Computed values

We ran HSE06 on ScGaF6 (No. 225) (at the lattice parameters of ScAlF6) and found that its calculated minimum vertical band gap is 9.697 eV.
When Cu2ZnSiSe2Te2 (No. 42) (uniaxial [001] strain of +2%, laterally clamped) is calculated with r2SCAN, the avg. NN distance rNN is 2.446 angstrom, the minimum first-shell distance around Cu is 2.433 angstrom and the distance from Cu to its farthest first-shell neighbor is 2.566 angstrom.
When YPtZnAl2 (No. 107) is calculated with PET-MAD-S 1.6 (machine-learned potential) (remark: without LO-TO splitting), the top zone-centre optical mode is 335 1/cm.
When ZnSe (No. 160) is calculated with r2SCAN, the theoretical density is 5.271 g/cm^3, the avg. NN distance rNN is 2.453 angstrom, the lattice constant a is 4.004 angstrom, the unit cell dimension c is 58.96 angstrom and the average Zn-site bond length (4 nearest neighbors) is 2.454 angstrom. When ZnSe (zincblende, F-43m) is measured, the density is 5.262 g/cm³.
We ran PBE0 on In4GaAs5 (I-4) and found that its calculated minimum vertical band gap is 1.075 eV. Experiment gives In0.8Ga0.2As (alloy, zinc blende, F-43m) a band gap of 0.56 eV (film, 77 K, photoluminescence).
When CsAg2ScP2O8 (No. 164) is calculated with SevenNet-l3i5 (machine-learned potential) (remark: without LO-TO splitting), the top zone-centre optical mode is 1083 1/cm.
We ran r2SCANh+SOC on Ag8SF6 (No. 148) (+1% isotropic strain within the (10-10) plane) and found that its calculated minimum vertical band gap is 1.114 eV, its strain energy per atom is 0.328 meV/atom and its half-trace of the in-plane stress tensor (compression negative) is 0.306 GPa.
When Mn2CuGe (No. 123) is calculated with N12, the total magnetic moment per atom is 1.22 Bohr magnetons per atom.
When Ge2BiInTe5 (No. 8) is calculated with MACE-MPA-0 (machine-learned potential), the softest optical mode frequency at q = 0 (negative if unstable) is -62.81 1/cm.
When Nb3Co (Fm-3m) is calculated with optB88-vdW, the V/N is 16.0 Å^3/atom.
When La2MnO4 (I4/mmm) is calculated with PBEsol (remark: not the ground state), the total magnetic moment per atom is 0.51 Bohr magnetons per atom.
We ran PBEsol on Ti3S2Se3Te (No. 156) and found that its calculated energy gap is 0.00 eV.
We ran SevenNet-l3i5 (machine-learned potential) on Ti2Cu4Ni2B (I4/mmm) and found that its ΔEf is -0.06 eV per atom.
When Na4ZnAs2 (R-3m) (-2.4% biaxial strain in the (0001) plane) is calculated with PET-MAD-S 1.6 (machine-learned potential), the softest optical mode frequency at q = 0 (negative if unstable) is 38.57 1/cm.
We ran LDA on Au3AsTe4 (No. 121) (+1.5% isotropic strain within the (001) plane) and found that its D(E) averaged from about 0.2 eV below to about 0.2 eV above EF is 0.483 states/eV per atom.
We ran r2SCAN+D3(BJ) on Cu4ZrS4 (No. 121) (+1.6% isotropic strain within the (110) plane) and found that its V/N is 18.3 Å^3/atom.